Computed values

Calculations on LiLa4CuO8 (Cmmm) (+0.8% uniaxial strain along [100]) with LDA yield a longest Cu–neighbour distance in the first coordination sphere of 1.797 angstrom and an average transverse strain of -0.231 %.
With SCAN, we obtain for alpha-tantalum an average DOS within approximately ±0.2 eV of the Fermi level of 1.275 states/eV per atom, a ⟨v$_{F}$⟩ of 6.391 10⁵ m/s, a G$_{VRH}$ of 61.11 GPa, an isotropic Young's modulus in the Voigt–Reuss–Hill (VRH) scheme of 167.3 GPa, a second-order elastic constant C$_{11}$ of 296.1 GPa and a second-order elastic constant C$_{12}$ of 170.1 GPa. When it is measured, the shear modulus is 68.9 GPa (293 K, isotropic aggregate), the Young's modulus is 188 GPa (bcc), the C11 is 266 GPa (bcc) and the C12 is 161 GPa (single crystal, 300 K).
Calculations on MgAgAs-type ErNiSb ((001) in-plane biaxial strain of -2.25%, no out-of-plane cell relaxation) with GGA-PBEsol yield a ⟨d$_{NN}$⟩ of 2.669 angstrom, a distance from erbium to the closest atom in its first coordination shell of 2.669 angstrom and a longest Er–neighbour distance in the first coordination sphere of 2.669 angstrom.
Calculations on MgZnO2 (R3m) with PBE+D3(BJ) yield a formation enthalpy of -2.04 eV per atom.
With r2SCAN+D3(BJ), we obtain for vanadium(III) oxychloride (Pmmn, No. 59) (+1.5% (001) biaxial strain) a cell volume per atom of 16.6 Å³ per atom. As measured, unstrained VOCl (Pmmn) has a volume of 16.44 Å³/atom (diffraction).
Calculations on fluorite-type lanthanum dihydride with r²SCAN yield a K$_{0}$ of 64 GPa. As measured, it has a bulk modulus of 66.7 GPa (at room temperature, by high-pressure x-ray diffraction).
Calculations on SnSiGe$_{2}$ (Pmm2, No. 25) with GFN1-xTB (tight binding) yield a cell volume per atom of 25.6 Å³ per atom.
With PET-MAD-S 1.6 (machine-learned potential), we obtain for GaAl5N6 (Amm2) (remark: without LO-TO splitting) a maximum zone-center phonon frequency (no LO-TO splitting) of 834 cm-1.